Calculated properties

tetragonal intermetallic Y4RuCo (space group I422, #97), same cell size and shape as Sc4RuCo | optB88-vdW | calculated band-gap energy: 0.00 eV
tetragonal magnesium zinc oxide Mg4ZnO5 (space group I4/m, #87), (100) biaxial strain, ε_∥ = +1.5%, ε_⊥ = 0 | vdW-DF3-opt2 | calculated band-gap energy: 3.21 eV
rhombohedral nickel cyanamide (space group R-3m, #166), (0001) biaxial strain, ε_∥ = -4.5%, ε_⊥ = 0 | HSE06 (remark: doubtful: two programs disagree under PBEsol) | calculated band-gap energy: 2.89 eV
NiCuC4N4 (space group Cmcm) | r2SCAN+D3(BJ) | calculated band-gap energy: 1.05 eV; vs lab value: band gap = 2.7 eV (powder, diffuse reflectance edge)
BiSeBr (space group P63mc) | rev-vdW-DF2 | calculated band-gap energy: 1.20 eV; vs lab value: BiSeBr (Pnma): optical gap = 1.5 eV (light polarised E parallel to c)
InTaSe4 (space group P2/c) | MS-B86bl | calculated band-gap energy: 0.00 eV
trigonal intermetallic CaScAu2Ga2 (space group P-3m1, #164), same cell size and shape as SrScAu2Ga2 | HSE06 | calculated band-gap energy: 0.00 eV
orthorhombic Cu2SnS2Se (space group Imm2, #44) | PBEsol+D3(BJ) | calculated band-gap energy: 0.00 eV
cubic intermetallic La3CoSn (space group Pm-3m, #221), (111) in-plane biaxial strain of -1.6% | HISS+SOC | calculated band-gap energy: 0.00 eV
tetragonal intermetallic Rh2Cu (space group I4/mmm, #139) | HISS | calculated band-gap energy: 0.00 eV
Ti4MoWC4 (space group Pm) | HSE06 | calculated band-gap energy: 0.00 eV
orthorhombic intermetallic Ca2PdNiZn (space group Imm2, #44), under an applied pressure of 20 GPa | HSE12 | calculated band-gap energy: 0.00 eV
C40 chromium disilicide (space group P6222, #180), under an applied pressure of 5 GPa | evGW@r2SCAN | calculated band-gap energy: 0.55 eV; vs lab value: CrSi2 (P6222) at ambient pressure: band gap = 0.34 eV (300 K, bulk sample)
cubic sodium potassium aluminum fluoride NaK2AlF6 (space group Fm-3m, #225) | WC | calculated band-gap energy: 7.05 eV
tetragonal silver gallium bismuth telluride AgGa2BiTe2 (space group I-4m2, #119) | HSE06 | calculated band-gap energy: 0.00 eV
trigonal Cd3HgS3Se (space group P3m1, #156) | PBEsol | calculated band-gap energy: 0.31 eV
rhombohedral strontium bismuth oxide SrBi2O4 (space group R-3m, #166), uniaxial ε_[11-20] = +4.5%, ε_⊥ = 0 | CAM-B3LYP | calculated band-gap energy: 5.77 eV
open-framework Si (Si24) (space group Cmcm) | HSE06 | calculated band-gap energy: 1.04 eV; vs lab value: band gap = 1.29 eV (powder, optical absorption edge)
monoclinic InGaSSe (space group Pm, #6) | HSE06+D3 | calculated band-gap energy: 1.78 eV
hexagonal scandium silicide Sc3Si (space group P63/mmc, #194) | HSE06 | calculated band-gap energy: 0.00 eV
ullmannite-type IrBiTe | LDA | calculated band-gap energy: 0.43 eV
tetragonal K2TeBr4 (space group I4/mmm, #139), same cell size and shape as K2TeI4 | HSE06 | calculated band-gap energy: 2.79 eV
tetragonal Ga7PSb6 (space group I-4m2, #119) | HSE06 | calculated band-gap energy: 0.80 eV
BaSi4O9 (space group C2), on the lattice of PbSi4O9 | evGW@r2SCAN | calculated band-gap energy: 8.07 eV